- Zr3CoNi2Zn3 (No. 189): PET-OMat-S (machine-learned potential) (remark: without LO-TO splitting) highest phonon wavenumber at q = 0 (without LO–TO splitting) 224 cm⁻¹
- CaAuInGa (No. 12): PET-OMat-S (machine-learned potential) (remark: without LO-TO splitting) highest phonon wavenumber at q = 0 (without LO–TO splitting) 185 cm⁻¹
- Te4Sb3AsCl4 (No. 8), ε_biax = -1% in the (001) plane: rVV10 (remark: without LO-TO splitting) highest phonon wavenumber at q = 0 (without LO–TO splitting) 198 cm⁻¹
- D019 Ni3Sn: MACE-MPA-0 (machine-learned potential) (remark: without LO-TO splitting) highest phonon wavenumber at q = 0 (without LO–TO splitting) 238 cm⁻¹
- Cs2N3Br (No. 127): PET-OMat-S (machine-learned potential) (remark: without LO-TO splitting) highest phonon wavenumber at q = 0 (without LO–TO splitting) 2126 cm⁻¹
- HgMgSe2 (No. 26), ε_biax = +1.2% in the (001) plane: HSE06 (remark: without LO-TO splitting) highest phonon wavenumber at q = 0 (without LO–TO splitting) 273 cm⁻¹
- TaTi2AlB (P4/mmm): r²SCAN (remark: without LO-TO splitting) highest phonon wavenumber at q = 0 (without LO–TO splitting) 736 cm⁻¹
- Co2HfSi2 (No. 139), +1.2% shear deformation between [100] and [001]: r²SCAN (remark: without LO-TO splitting) highest phonon wavenumber at q = 0 (without LO–TO splitting) 536 cm⁻¹
- BaCoAsO6 (No. 149), same cell size and shape as BaRhAsO6: SOGGA (remark: without LO-TO splitting) highest phonon wavenumber at q = 0 (without LO–TO splitting) 666 cm⁻¹
- 1T-NbTe2 (P-3m1): rVV10 (remark: without LO-TO splitting) highest phonon wavenumber at q = 0 (without LO–TO splitting) 244 cm⁻¹ [lab value: NbTe2 (monoclinic distorted 1T, C2/m): highest zone-centre phonon = 254.1 cm⁻¹ (Raman spectroscopy)]
- La4NiIn3 (No. 25): r²SCAN (remark: without LO-TO splitting) highest phonon wavenumber at q = 0 (without LO–TO splitting) 156 cm⁻¹
- LaLiBi2 (No. 129): PBEsol (remark: without LO-TO splitting) highest phonon wavenumber at q = 0 (without LO–TO splitting) 354 cm⁻¹